Q: What does r2SCAN give for TbPd5Ge in P4/mmm?
A: The volume is 16.8 Å³/atom.

Q: What does r²SCANh give for La11In8Ga12HfO48 in F222?
A: The volume is 13.4 Å³/atom.

Task: estimate the r²SCAN+rVV10 result for PdHfF6 in R-3.
Answer: volume 14.1 Å³/atom

Task: estimate the r2SCAN result for Ba2NdSbO6 in R-3.
Answer: volume 15.8 Å³/atom
Measurements on Ba2NdSbO6 (Fm-3m) find a volume of 15.59 Å³/atom (diffraction).

Q: What does r²SCAN+rVV10 give for ordered AgTe0.5Se0.5 in Cm?
A: The volume is 26.4 Å³/atom.

Task: estimate the r²SCAN+rVV10 result for Cs4Ga2Se5 in P-1.
Answer: volume 35.4 Å³/atom
Experimentally, it has a volume of 36.44 Å³/atom (diffraction).

Q: What does r2SCAN give for Ga5As3Se3 in Pmm2?
A: The volume is 24.1 Å³/atom.

Task: estimate the r²SCANh result for lanthanum tantalum oxynitride (LaTaON2) in Fmmm.
Answer: volume 13.1 Å³/atom

Q: What does r2SCAN give for Co5Al3 in Cmmm?
A: The volume is 11.4 Å³/atom.

Q: What does r2SCAN give for La3HgN in Pm-3m?
A: The volume is 26.6 Å³/atom.

Task: estimate the r2SCAN result for CaCuSi3 in Cmmm.
Answer: volume 17.2 Å³/atom

Q: What does r2SCAN give for Hf3TaN in Pm-3m?
A: The volume is 17.5 Å³/atom.

Q: What does r2SCAN give for Zr2Zn2In in Cmmm?
A: The volume is 18.9 Å³/atom.

Q: What does r2SCAN give for spinel LiTi2O4 in Fd-3m?
A: The volume is 10.5 Å³/atom.
Experiment gives LiTi2O4 (Fd-3m) a volume of 10.55 Å³/atom (diffraction).

Task: estimate the r2SCAN result for SrHf44B90 in Cmmm.
Answer: volume 9.9 Å³/atom

Task: estimate the r2SCAN result for Y3Pt4Si4 in Immm.
Answer: volume 17.7 Å³/atom

Q: What does r²SCAN+rVV10 give for RbLiSnO2 in C2/m?
A: The volume is 19.3 Å³/atom.

Q: What does r2SCAN give for Ho2Co2Ga in Immm?
A: The volume is 18.3 Å³/atom.

Task: estimate the r2SCAN result for Sc2Mg2Zr in I4/mmm.
Answer: volume 23.5 Å³/atom

Q: What does r²SCAN+rVV10 give for Hg7Cd8MoSe8S8 in P1?
A: The volume is 26.9 Å³/atom.

Task: estimate the r²SCAN+rVV10 result for B3 beryllium sulphide.
Answer: volume 14.4 Å³/atom

Q: What does r2SCAN give for Cd3Zn2TeSe4 in Imm2?
A: The volume is 27.3 Å³/atom.

Task: estimate the r2SCAN result for GaGe in F-43m.
Answer: volume 23.3 Å³/atom

Q: What does r2SCAN give for K2PdSe2 in Immm?
A: The volume is 27.1 Å³/atom.

Task: estimate the r²SCAN+rVV10 result for Ba2AgScO4 in P4/mmm.
Answer: volume 17.6 Å³/atom

Task: estimate the r²SCAN+U result for Ni8Co3Sn(PO4)8 in P1.
Answer: volume 11.3 Å³/atom

Task: estimate the HSE06 result for CaGa2P2 in P63/mmc.
Answer: volume 21.1 Å³/atom

Task: estimate the r²SCANh result for Bi17Sc6AlO36 in P1.
Answer: volume 15.6 Å³/atom

Q: What does HSEsol give for BaW2O6 in C2/m?
A: The volume is 14.7 Å³/atom.

Q: What does r2SCAN give for Sc4GeS2 in Cmcm?
A: The volume is 19.4 Å³/atom.

Q: What does r²SCAN+rVV10 give for MgAuZn in Cmcm?
A: The volume is 17.3 Å³/atom.

Q: What does r²SCAN+rVV10 give for Al2IrO6 in P321?
A: The volume is 9.4 Å³/atom.